Within r²SCAN+rVV10, a (110)-oriented tetragonal Ga2ZnGeN4 surface (I-42m, no. 121) is found to have a semilocal ionization energy of 6.18 eV and an EA (semi-local DFT) of 4.08 eV.

Within r²SCAN+rVV10, a (0001)-oriented rhombohedral Al3AgCs2F12 surface (R-3m, no. 166) (atoms: as cut) is found to have a semilocal ionization energy of 4.19 eV and an EA (semi-local DFT) of -0.05 eV.

The (001) face of orthorhombic CsAlBr4 (cesium aluminum bromide) (Pnma, no. 62) (atoms: as cut) was studied in r²SCAN+rVV10, where its semilocal ionization energy equals 7.14 eV and its EA (semi-local DFT) equals 2.10 eV.

a (210)-oriented orthorhombic BiAsSe3 surface (Pnma, no. 62) (against: water) was studied in r²SCAN+rVV10, where its semilocal ionization energy equals 5.11 eV and its EA (semi-local DFT) equals 4.51 eV.

Within r²SCAN+rVV10, the (0001) surface of rhombohedral Bi2Te3 (R-3m) is found to have a semilocal ionization energy of 5.18 eV and an EA (semi-local DFT) of 4.49 eV. When Bi2Te3 (R-3m) is measured, the ionisation energy is 5.3 eV (photoemission threshold) and the electron affinity is 5.2 eV.

a (11-1)-oriented monoclinic IrAuSe4 surface (P2/m, no. 10) was studied in r²SCAN+rVV10, where its semilocal ionization energy equals 5.46 eV and its EA (semi-local DFT) equals 5.28 eV.

The (101) surface of SrCaF4 (P4/mmm) was studied in r²SCAN+rVV10, where its semilocal ionization energy equals 8.38 eV and its EA (semi-local DFT) equals 0.86 eV.

Within r²SCAN+rVV10, a (010)-oriented monoclinic Pb2CaO2Br2 surface (C2/m, no. 12) (remark: about 1.3 eV more on a face of like energy) is found to have a semilocal ionization energy of 5.30 eV and an EA (semi-local DFT) of 2.55 eV.

a (11-20)-oriented hexagonal Ba3BO3As surface (P6_3/mmc, no. 194) was studied in r²SCAN, where its semilocal ionization energy equals 3.38 eV and its EA (semi-local DFT) equals 1.56 eV.

Within r²SCAN+rVV10, the (001) surface of K2Ca2Si2O7 (C2/m) is found to have a semilocal ionization energy of 4.35 eV and an EA (semi-local DFT) of 0.27 eV.

The (110) surface of BaSi6N8 (Imm2) (atoms: as cut) was studied in r²SCAN, where its semilocal ionization energy equals 3.36 eV and its EA (semi-local DFT) equals -0.42 eV.

The (10-14) face of rhombohedral TlBiTe2 (thallium bismuth ditelluride) (R-3m, no. 166) was studied in r²SCAN+rVV10, where its semilocal ionization energy equals 4.43 eV and its EA (semi-local DFT) equals 4.00 eV.

Within r²SCAN+rVV10, a (110)-oriented tetragonal Al2TeSe2 surface (I4_1md, no. 109) is found to have a semilocal ionization energy of 5.75 eV and an EA (semi-local DFT) of 2.86 eV.

The (0001) face of rhombohedral CaSnO3 (calcium metastannate) (R-3, no. 148) was studied in r²SCAN, where its semilocal ionization energy equals 4.45 eV and its EA (semi-local DFT) equals 0.66 eV. Experimentally, CaSnO3 (Pnma) has an ionisation energy of 8.305 eV (film, 12 nm, in situ UPS).

The (110) face of monoclinic Ca2V2O7 (calcium pyrovanadate) (C2/m, no. 12) (against: GaN) was studied in r²SCAN, where its semilocal ionization energy equals 7.22 eV and its EA (semi-local DFT) equals 3.50 eV.

a (210)-oriented tetragonal ordered Mg0.8Hg0.2S surface (I-4, no. 82) was studied in r²SCAN+rVV10, where its semilocal ionization energy equals 6.67 eV and its EA (semi-local DFT) equals 3.78 eV.